When Cs2PbCdBr6 [P4/mmm] is calculated with DFT-PBE, the formation energy is -1.36 eV/atom.

We ran DFT-PBE on AuCuIn$_8$ [#21] and found that its formation energy is -0.06 eV/atom.

We ran DFT-PBE on Sn$_3$Si$_2$GeO$_{12}$ [#3] and found that its formation energy is -1.84 eV/atom.

We ran PET-OMat-S (machine-learned potential) on Co2Ni2PtCuAl6 [Pmm2] and found that its formation energy is -0.60 eV/atom.

When HfSiC$_2$ [#156] is calculated with PET-OMat-S (machine-learned potential), the formation energy is -0.12 eV/atom.

We ran DFT-PBE on GeSi$_2$N$_4$ [#11] and found that its formation energy is -0.73 eV/atom.

When InGaPAs [R3m] is calculated with PBE+D3 (remark: doubtful: it includes the strain energy of another functional's geometry), the formation energy is -0.31 eV/atom.

We ran DFT-PBE on SnS2 [Fd-3m] (remark: doubtful: it includes the strain energy of another functional's geometry) and found that its formation energy is -0.30 eV/atom. Experimentally, SnS2 (P-3m1) has a formation enthalpy of -167 kJ/mol (298 K).

We ran PBE+D3(BJ) on antimony tritelluride [#166] and found that its formation energy is -0.12 eV/atom. As measured, it has a formation enthalpy of -56.5 kJ/mol (rhombohedral, 298 K).

When HfTiNb$_2$O$_8$ [#21] is calculated with SevenNet-0 (machine-learned potential), the formation energy is -2.86 eV/atom.

When Ga$_5$AsSb$_4$ [#8] is calculated with PET-OMAD-S (machine-learned potential), the formation energy is -0.15 eV/atom.

When WMoIrCoCu$_4$ [#38] is calculated with MS2 (remark: doubtful: it includes the strain energy of another functional's geometry), the formation energy is 0.22 eV/atom.

We ran DFT-r2SCAN on AlH3 [Pnnm] (remark: doubtful: it includes the strain energy of another functional's geometry) and found that its formation energy is -0.06 eV/atom. Experimentally, AlH3 (Pnnm) has a formation enthalpy of -7.1 kJ/mol, or -0.0184 eV/atom (powder, DSC).

When Ru$_3$Sb [#221] is calculated with DFT-PBEsol, the formation energy is 0.29 eV/atom.

When GeHfO4 [P21/m] is calculated with DFT-PBEsol, the formation energy is -2.58 eV/atom.

We ran PBE+D3(BJ) on SnGeBi$_4$Te$_8$ [#8] and found that its formation energy is -0.21 eV/atom.

When Ga$_2$AlAs$_2$Sb [#31] is calculated with SevenNet-l3i5 (machine-learned potential), the formation energy is -0.30 eV/atom.

When Al$_2$InGaTe$_3$Se [#71] is calculated with PET-OMat-S (machine-learned potential), the formation energy is -0.25 eV/atom.

We ran vdW-DF-cx on Zr2WTiSe8 [P2/m] (remark: doubtful: it includes the strain energy of another functional's geometry) and found that its formation energy is -1.04 eV/atom.

When an atomically thin sheet of Ge$_2$SbInS$_5$ [#156] (1 layer) is calculated with rVV10, the formation energy is -0.42 eV/atom.

We ran DFT (LDA) on an atomically thin sheet of 3R-MoSSe [#160] (1 layer) (remark: doubtful: it includes the strain energy of another functional's geometry) and found that its formation energy is -0.88 eV/atom.

We ran DFT-PBEsol on Sc2GaAlS6 [Cm] and found that its formation energy is -1.35 eV/atom.

When HfNiGe$_2$ [#31] is calculated with DFT-PBEsol, the formation energy is -0.43 eV/atom.

We ran AM05 on 4H-SiC [P63mc] (remark: doubtful: it includes the strain energy of another functional's geometry) and found that its formation energy is -0.26 eV/atom. In experiments on it, the formation enthalpy is -66.6 kJ/mol (4H).

When shandite-type Ni$_3$Sn$_2$S$_2$ is calculated with SevenNet-l3i5 (machine-learned potential), the formation energy is -0.40 eV/atom.

We ran DFT-r2SCAN on YNaOS [#156] (remark: doubtful: it includes the strain energy of another functional's geometry) and found that its formation energy is -2.17 eV/atom.

When Ni$_2$SiGe [#26] is calculated with DFT-PBE, the formation energy is -0.39 eV/atom.

When In$_2$Ga$_3$AlSb$_5$As [#8] is calculated with vdW-DF (remark: doubtful: it includes the strain energy of another functional's geometry), the formation energy is -0.13 eV/atom.

We ran PBEsol+D3(BJ) on BiSbSe$_2$Te [#160] (remark: doubtful: it includes the strain energy of another functional's geometry) and found that its formation energy is -0.27 eV/atom.

When Nb$_2$AsP [#44] is calculated with PW91 (remark: doubtful: it includes the strain energy of another functional's geometry), the formation energy is -0.82 eV/atom.

When MgCdGa$_4$O$_8$ [#216] is calculated with DFT-PBEsol, the formation energy is -1.98 eV/atom.

When tetragonal CuZr$_2$ is calculated with DFT-PBEsol, the formation energy is -0.15 eV/atom. In the lab, it shows a formation enthalpy of -33 kJ/mol (by calorimetry).